Task: estimate the r2SCAN result for ordered PtGe$_{0.5}$Si$_{0.5}$ (#123) (pressurized to 4 GPa).
Answer: DOS near E$_{F}$ (about ±0.2 eV) 0.441 states/eV per atom and avg. Fermi velocity v$_{F}$ 6.931 10⁵ m/s

Q: What does PBE give for ZrSiTe (#129)?
A: The formation energy from the elements is -0.81 eV/atom.

Q: What does r2SCAN give for an atomically thin sheet of BiSc$_{3}$Se$_{3}$Te$_{3}$?
A: The formation energy from the elements is -1.30 eV/atom.

Task: estimate the r2SCAN result for ordered Sn$_{0.25}$Ge$_{0.375}$Si$_{0.375}$ (#6) (ε$_{biax}$ = -2.4% in the (001) plane).
Answer: unit cell dimension a 6.944 Å, b-axis length 4.007 Å, lattice parameter c 7.182 Å, crystal density 4.736 g/cm³, average nearest-neighbor distance 2.427 Å and shortest Sn–neighbor distance in the first coordination shell 2.509 Å

Task: estimate the PET-OMat-S (machine-learned potential) result for ordered Hf$_{0.5}$Zr$_{0.5}$SiO$_{4}$ (#119) (ε$_{biax}$ = -3% in the (110) plane).
Answer: volume 10.8 Å³ per atom

Task: estimate the vdW-DF-cx result for CdSnO2 (P4/nmm).
Answer: formation energy from the elements -1.13 eV/atom

Task: estimate the PBE result for ZrTa$_{3}$C$_{4}$ (#166).
Answer: DOS near E$_{F}$ (about ±0.2 eV) 0.290 states/eV per atom

Q: What does r2SCAN give for Ni$_{2}$Fe$_{2}$N (#123)?
A: The DOS near E$_{F}$ (about ±0.2 eV) is 0.642 states/eV per atom, the spin polarisation near the Fermi level is -64.66 % and the largest atomic spin magnetic moment is 2.631 μ_B.

Q: What does PW91 give for CsCuI$_{3}$ (#194)?
A: The DOS near E$_{F}$ (about ±0.2 eV) is 0.742 states/eV per atom.

Task: estimate the PET-OMat-S (machine-learned potential) result for Zn2Te3O8 (C2/c) (+3% biaxial strain in the (001) plane).
Answer: strain energy 7.524 meV/atom and ⟨σ$_{∥}$⟩ (tension positive) 2.428 GPa

Task: estimate the MACE-MPA-0 (machine-learned potential) result for WRuN (#119) (remark: without LO-TO splitting).
Answer: maximum zone-center phonon frequency (no LO-TO splitting) 472 cm-1

Q: What does PBEsol give for ordered CoGe$_{0.5}$Si$_{0.5}$ (#4) (+2% uniaxial deformation along [100], cell otherwise fixed)?
A: The calculated band gap is 0.00 eV.

Q: What does revPBE give for HfSi$_{5}$Ge$_{5}$C (#8)?
A: The formation energy from the elements is 0.10 eV/atom.

Q: What does PET-OMat-S (machine-learned potential) give for MnFe$_{2}$Pd$_{4}$Ni$_{5}$ (#47)?
A: The lowest zone-center optical phonon frequency (negative if imaginary) is 85.63 cm-1.

Task: estimate the r2SCAN result for Cu3Au-type PdCu$_{3}$ (biaxially strained by +2% in the (111) plane, cell otherwise fixed) (remark: without LO-TO splitting).
Answer: maximum zone-center phonon frequency (no LO-TO splitting) 226 cm-1

Task: estimate the PBE result for TmCoSi (#62).
Answer: formation energy from the elements -0.76 eV/atom

Task: estimate the LDA result for Ti3Pd3GeSi2 (P-62m).
Answer: crystal density 7.556 g/cm³, average nearest-neighbor distance 2.483 Å, unit cell dimension a 6.361 Å, lattice parameter c 3.710 Å and ⟨d⟩ from the Pd site to its 12 NNs 2.744 Å

Q: What does RPBE give for TiN (Fm-3m) (on the lattice of ZrN)?
A: The DOS near E$_{F}$ (about ±0.2 eV) is 0.632 states/eV per atom, the avg. Fermi velocity v$_{F}$ is 5.126 10⁵ m/s, the G$_{H}$ is 72.51 GPa, the E$_{VRH}$ is 167.0 GPa, the c$_{11}$ is 126.5 GPa and the c$_{12}$ is 56.66 GPa.
Experimentally, unstrained TiN (cubic, Fm-3m) has a shear modulus of 192 GPa. Experimentally, unstrained TiN (rock-salt, Fm-3m) has a Young's modulus of 466 GPa.

Task: estimate the LDA result for YCrO3 (R-3c).
Answer: net magnetization 0.00 Bohr magnetons per atom

Q: What does optB88-vdW give for Ni4GeSi (Pmc21) (-2.4% biaxial strain in the (100) plane)?
A: The DOS near E$_{F}$ (about ±0.4 eV) is 0.433 states/eV per atom.

Task: estimate the PBEsol result for YAlO$_{3}$ (#155) (-3% [0001] uniaxial strain).
Answer: volume 11.1 Å³ per atom
As measured, unstrained YAlO3 (P63/mmc) has a volume of 12.34 Å³/atom (diffraction).

Q: What does AM05 give for As2Pb2O7 (Fd-3m) (remark: doubtful)?
A: The DOS near E$_{F}$ (about ±0.4 eV) is 0.307 states/eV per atom.

Task: estimate the GFN1-xTB (tight binding) result for WS$_{2}$ (#194) (+3% [1$\bar{1}$00] uniaxial strain).
Answer: calculated band gap 1.57 eV
Experimentally, WS2 (layered van der Waals crystal, P63/mmc) has a band gap of 1.4 eV (300 K, ionic liquid-gated ambipolar transistor transfer curves).

Q: What does SevenNet-l3i5 (machine-learned potential) give for AuBi (#123)?
A: The formation energy from the elements is 0.06 eV/atom.

Task: estimate the MACE-MPA-0 (machine-learned potential) result for WMoO6 (P4/mmm).
Answer: compression modulus 200 GPa

Task: estimate the r2SCAN+SOC result for YInF$_{6}$ (#123) (ε$_{biax}$ = +0.75% in the (110) plane).
Answer: volume 19.3 Å³ per atom

Task: estimate the HSE06@PBE result for Mo4S3Se5 (Pm) (-0.5% uniaxial strain along [100]).
Answer: calculated smallest valence-to-conduction band gap at the same k-point 1.591 eV

Q: What does LDA give for 2H-TaS$_{2}$?
A: The DOS near E$_{F}$ (about ±0.2 eV) is 0.751 states/eV per atom.

Task: estimate the MACE-MPA-0 (machine-learned potential) result for rock-salt SrTe (Fm-3m) (-1.6% biaxial strain in the (001) plane) (remark: without LO-TO splitting).
Answer: maximum zone-center phonon frequency (no LO-TO splitting) 123 cm-1

Task: estimate the CHGNet 0.3.0 (machine-learned potential) result for NaYAsBr (#123) (ε$_{biax}$ = -2% in the (001) plane) (remark: without LO-TO splitting).
Answer: maximum zone-center phonon frequency (no LO-TO splitting) 163 cm-1

Q: What does PBEsol give for Ge$_{2}$Si (#12) (ε$_{biax}$ = +0.5% in the (001) plane) (remark: without LO-TO splitting)?
A: The maximum zone-center phonon frequency (no LO-TO splitting) is 456 cm-1.

Q: What does PBE give for La$_{2}$IrCuSb$_{4}$ (#115)?
A: The calculated band gap is 0.00 eV.